{"compound": "BaSn2", "space_group": "P-3m1", "system": "holes", "method": "HSE06 + spin-orbit coupling", "Seebeck coefficient (1e+18 cm⁻³ doping, 300 K) [μV/K]": 69, "Seebeck coefficient (1e+19 cm⁻³ doping, 300 K) [μV/K]": 88, "Seebeck coefficient (1e+20 cm⁻³ doping, 300 K) [μV/K]": 43}
{"compound": "Y₂CoF₈", "space_group": "#12", "method": "r²SCAN+U", "remark": "has imaginary modes", "largest imaginary phonon frequency [1/cm]": -54, "frequency of the highest phonon mode [1/cm]": 649, "highest zone-centre LO frequency [1/cm]": 649}
{"compound": "KLi3B4O8", "space_group": "R-3", "system": "at 600 K", "method": "DFT-r2SCAN", "phonon frequency at which cumulative κ_lat reaches 50% of the total [1/cm]": 58, "phonon frequency at which cumulative κ_lat reaches 90% of the total [1/cm]": 152}
{"compound": "PdAl", "space_group": "#198", "method": "HSE06 + spin-orbit coupling", "equilibrium electron-hole pair density of the undoped crystal at 300 K [cm^-3]": 2e+21, "equilibrium electron-hole pair density of the undoped crystal at 600 K [cm^-3]": 2.1e+21, "equilibrium electron-hole pair density of the undoped crystal at 900 K [cm^-3]": 2.2e+21}
{"compound": "BaBi₃", "space_group": "#221", "method": "PBEsol + spin-orbit coupling", "bulk resistivity at room temperature [μΩ-cm]": 85.0, "observed": "BaBi3 (P4/mmm): resistivity = 160 μΩ cm (single crystal, 295 K, four-probe dc)"}
{"compound": "CaB₂N₂H₁₀", "space_group": "#5", "method": "r²SCAN+rVV10 and r²SCAN", "elastic stiffness constant C46 [GPa]": -0.7}
{"compound": "Sr2MgRhO6", "space_group": "I4/m", "system": "at 300 K", "method": "DFT-r2SCAN", "single-grain lattice thermal conductivity κl (a axis, 100 nm grain) [W/(m·K)]": 2.3, "b-axis κph within one 100 nm crystallite [W/(m·K)]": 2.3, "κL along c in a single 100 nm grain [W/(m·K)]": 2.5}
{"compound": "AgCoRhF₆", "space_group": "#149", "system": "calculated at 300 K", "method": "r²SCAN+U", "median phonon MFP for thermal transport [nm]": 8.4, "median heat-carrier speed [km s⁻¹]": 1.7, "κ-weighted median phonon relaxation time [ps]": 4.5}